HfN2Ta [P3m1], constrained to the TaNbN2 lattice by r2SCAN → electronic density of states near the Fermi level (within about 0.4 eV) 0.559 states/eV per atom
B20 nickel monosilicide [P2_13], -1.5% strain applied along the [110] axis by SevenNet-0 (machine-learned potential) → volume 11.5 A^3/atom; vs experiment: unstrained NiSi (Pnma): volume 12.10 Å³/atom (diffraction)
Ag6AsO8P [P23], at 16 gigapascals by PBEsol → volume 12.2 A^3/atom
GeN4Si2 [Cc] by GFN1-xTB (tight binding) (remark: doubtful) → direction-averaged hole mass mh (harmonic mean) 2.780 m_0
As2B4PSb [R3m] by vdW-DF-cx → E_form 0.04 eV/atom
AgBr6Cs2Y [Fm-3m] by PBE+SOC → volume 36.9 A^3/atom
lanthanum iodide (LaI3) [P6_3/m] by PBEsol → theoretical minimum direct energy gap 2.263 eV
C2SiZr [P6_3mc], -2% biaxial strain parallel to (10-10) by HSE06@PBE (remark: doubtful: the k-points may have missed a band edge, or a crossing of bands) → theoretical band-gap energy 1.45 eV
CaLiMg2 [P4/mmm], (001) in-plane biaxial strain of +3.6%, no out-of-plane cell relaxation by PBEsol (remark: without LO-TO splitting) → ω_max(Γ) 295 cm⁻¹
fcc Fe [Fm-3m] by LDA (remark: not the ground state) → electronic density of states near the Fermi level (within about 0.2 eV) 1.780 states/eV per atom, average electron speed at the Fermi level 3.507 10⁵ m/s, maximum local spin moment 0.000 μB; vs experiment: ordered moment 0.7 μB (γ, for Fe, neutron diffraction)
ordered Mg0.5Zn0.5Se [R3m] by PBEsol → E_form -0.92 eV/atom
GaIn2P2Sb [P3m1], constrained to the In2GaAs2Sb lattice by PBEsol → mean nearest-neighbour distance 2.586 angstrom, mean distance between the phosphorus site and the 4 closest atoms 2.588 angstrom
ordered AlTe0.5Se0.5 [R3m] by LDA (remark: without LO-TO splitting) → ω_max(Γ) 446 cm⁻¹
ordered Sc0.75In0.25N [Cmmm], +1.2% biaxial strain parallel to (001) by LDA → volume 11.5 A^3/atom
Ge7Si [R3] by PBE → theoretical band-gap energy 0.00 eV
MoPtS4 [P-3m1], +2% strain applied along the [0001] axis by PBE+D3(BJ) → electronic density of states near the Fermi level (within about 0.4 eV) 0.344 states/eV per atom, elastic strain energy 0.832 meV/atom, longitudinal stress in uniaxial tension (+) or compression (−) 0.865 GPa
Sb2SeTe2, sheet, uniaxial Δa/a0 = -1%, with a the shortest lattice vector by PBEsol → lowest zone-center optical phonon frequency (negative if imaginary) 50.64 cm⁻¹
strontiofluorite (strontium fluoride), -2% biaxial strain parallel to (110) by HSE06@PBE → theoretical minimum direct energy gap 9.246 eV
ordered Si0.5Ge0.5 [R-3m], +3% biaxial strain parallel to (10-10) by PET-OMat-S (machine-learned potential) → elastic strain energy 18.85 meV/atom, mean in-plane normal stress in the tension-positive convention 4.372 GPa
trigonal lithium niobate by PBEsol → εs 38.6; vs experiment: static permittivity 28 (single crystal, along polar axis)
Co4Li3O8Sb [C2/m] by PBE+U → volume 9.8 A^3/atom
Ag3InO2 [Cmce], -0.5% biaxial strain parallel to (100) by PBEsol → volume 18.5 A^3/atom
HfO2 [P42/nmc] by LDA → electron band mass 0.83 m_0
ordered Ta2.5Nb0.5VC4 [P2/m], +1.5% [100] uniaxial strain, lateral dimensions fixed by r2SCAN → electronic density of states near the Fermi level (within about 0.4 eV) 0.380 states/eV per atom, elastic strain energy 4.470 meV/atom, longitudinal stress in uniaxial tension (+) or compression (−) 8.950 GPa
LuMn5 [P6/mmm], constrained to the LuNi5 lattice by r2SCAN → electronic density of states near the Fermi level (within about 0.2 eV) 1.252 states/eV per atom, degree of spin polarisation around EF -9.24 %, maximum local spin moment 2.597 μB
calcium oxide (CaO), +2% biaxial strain parallel to (001) by PBEsol+D4 → εs 17.6; vs experiment: unstrained CaO (NaCl type, Fm-3m): static permittivity 12
ClPW [P-6m2] by LDA → volume 16.4 A^3/atom
Cd2CoMgO4 [Cm], -4.5% strain applied along the [001] axis by MACE-MPA-0 (machine-learned potential) → volume 14.4 A^3/atom
BiSbSe3, sheet, uniaxial Δa/a0 = -2%, with a the shortest lattice vector by HSE06@PBE → theoretical minimum direct energy gap 1.484 eV
Al3Ni2Pt [Fmm2], -2.4% strain applied along the [100] axis by EAM (force field) → elastic strain energy 3.333 meV/atom, longitudinal stress in uniaxial tension (+) or compression (−) -3.118 GPa
B5P6Sc [Amm2] by optB88-vdW → electronic density of states near the Fermi level (within about 0.4 eV) 0.176 states/eV per atom
zirconium diselenide (ZrSe2), sheet by LAK → lowest zone-center optical phonon frequency (negative if imaginary) 104.4 cm⁻¹